MoTeO6 (space group R-3), gap: HSE06, wavelength: 589, thickness: 500 by r²SCAN+U with independent particles and HSE06's gap -> spread in the absorption edge across light polarizations 0.00 eV, absorption coefficient at 589 nm 0.00 per μm, photovoltaic efficiency limit for an absorber thickness of 500 nm 1.5 %, independent-particle electronic dielectric constant 5.93, Abbe value 9.9
Al2Ir2Ba(103) surface (space group P4/nmm) by DFT (PBE) -> surface energy per unit area 1.03 J m-2
rhombohedral LaAlO3 (space group R-3c), gap: HSE06, wavelength: 589, thickness: 500 by r²SCAN with independent particles and HSE06's gap -> independent-particle electronic dielectric constant 4.09; vs observed: electronic permittivity = 4.51 (perovskite, single crystal, FTIR reflectivity with factorized TO-LO fit)
Al2O3: the α-Al2O3(0001) surface with 1 C, 1 F, 1 O and 1 H added, structure 9876bd by PBEsol -> E_rel (start = 0) 0.58 eV